First-principles data

| formula | symmetry | method | remark | bulk modulus [GPa] | expt. |
|---|---|---|---|---|---|
| trigonal Cu2Ru2ZrY | No. 156 | PET-OMat-S (machine-learned potential) | - | 129 | - |
| tetragonal Ti4CaSrBa2O12 | No. 139 | rigid-ion Morse (force field) | - | 167 | - |
| Ge6Se7S5 | P1 | MACE-MPA-0 (machine-learned potential) | doubtful: it relaxed to a cell whose proportions differ from the given one's by over 8% | 11 | - |
| VMn7CN | P4/mmm | MACE-MPA-0 (machine-learned potential) | - | 135 | - |
| rhombohedral Ni2Y2SiTe | No. 160 | LDA | - | 105 | - |
| trigonal copper indium ditelluride (CuInTe2) | No. 156 | PET-MAD-S 1.6 (machine-learned potential) | - | 45 | CuInTe2 (I-42d): bulk modulus = 36 GPa |
| orthorhombic ordered Zr0.5Ti0.5S2 | No. 18 | GFN1-xTB (tight binding) | - | 76 | - |
| TiNb2MoSi8 | C222 | PBEsol | - | 180 | - |
| cubic ordered Hf0.75Ti0.25N | No. 221 | SevenNet-l3i5 (machine-learned potential) | - | 272 | - |
| monoclinic In8TeSeS6 | No. 8 | PBE | - | 16 | - |
| monoclinic hafnium(IV) chloride (HfCl4) | No. 13 | PBE+D3(BJ) | - | 11 | - |
| MgGeO3 | R32 | rigid-ion Morse (force field) | - | 197 | MgGeO3 (R-3): bulk modulus = 180 GPa (single crystal, high-pressure single-crystal X-ray diffraction) |
| monoclinic Bi4CdCaO12 | No. 6 | MACE-MPA-0 (machine-learned potential) | doubtful: the cell is unstable against strain in DFT | 84 | - |
| monoclinic ordered Sn0.5Ge0.5O2 | No. 14 | rigid-ion Morse (force field) | - | 255 | - |
| monoclinic InAlSc2N4 | No. 10 | MACE-MPA-0 (machine-learned potential) | - | 201 | - |
| rhombohedral ordered Sn0.5Ge0.25Si0.25 | No. 160 | PET-OMat-S (machine-learned potential) | - | 48 | - |
| rhombohedral GaAlBiScO6 | No. 146 | MACE-MPA-0 (machine-learned potential) | - | 140 | - |
| rhombohedral ordered Ta0.25Nb0.75Co2 | No. 160 | SevenNet-0 (machine-learned potential) | - | 202 | - |
| orthorhombic Ni2Co2YB | No. 21 | SevenNet-l3i5 (machine-learned potential) | - | 162 | - |
| zinc-blende SiGe | F-43m | SevenNet-l3i5 (machine-learned potential) | - | 79 | - |
| rhombohedral CoPtOSe | No. 160 | CHGNet 0.3.0 (machine-learned potential) | - | 100 | - |
| antifluorite dipotassium selenide | - | PBE | - | 16 | - |
| orthorhombic InNi2Sb | No. 31 | PET-OMat-S (machine-learned potential) | - | 88 | - |
| Ga4AlSbAs4 | Cm | MACE-MPA-0 (machine-learned potential) | - | 60 | - |
| orthorhombic ordered NiGe0.5Si0.5 | No. 26 | PBE | - | 149 | - |
| trigonal VTaN2 | No. 150 | PET-OMAD-S (machine-learned potential) | - | 296 | - |
| rhombohedral SnMg2GeO6 | No. 146 | rigid-ion Morse (force field) | - | 175 | - |
| hexagonal VRu3Zr3Si2 | No. 189 | PET-MAD-S 1.6 (machine-learned potential) | - | 175 | - |
| tetragonal PbCsBr2Cl | No. 123 | PET-OMAD-S (machine-learned potential) | - | 22 | - |
| Al2Ga2PSb3 | Amm2 | PET-OMAD-S (machine-learned potential) | - | 56 | - |
| CoCuAl | I4mm | MACE-MPA-0 (machine-learned potential) | - | 151 | - |
| platinum (Pt) | - | PBEsol | - | 293 | bulk modulus = 273 GPa (300 K, Vinet fit, IXS) |